DFT results

Formula & Space group & Case & Functional & Remark & Result & expt. \\
\hline
BeZnSe2 & P3m1 & -4.5% uniaxial strain along [0001], other dimensions held & HSE06 hybrid DFT & - & computed energy band gap 3.65 eV & - \\
Bi$_2$Al$_2$Sr & #194 & - & PBEsol+D3 & - & ΔE$_f$ -0.28 eV atom⁻¹ & - \\
NbTaGa$_2$Ba$_2$O$_{10}$ & #2 & -1.2% biaxial strain in the (001) plane & DFT (PBEsol) & - & volume 14.1 A^3/atom & - \\
SnS$_2$ & #227 & - & optPBE-vdW & without LO-TO splitting & maximum zone-center phonon frequency (no LO-TO splitting) 302 cm^-1 & SnS2 (P-3m1): highest zone-centre phonon 339 cm⁻¹ (single crystal, room-temperature far-infrared reflectivity) \\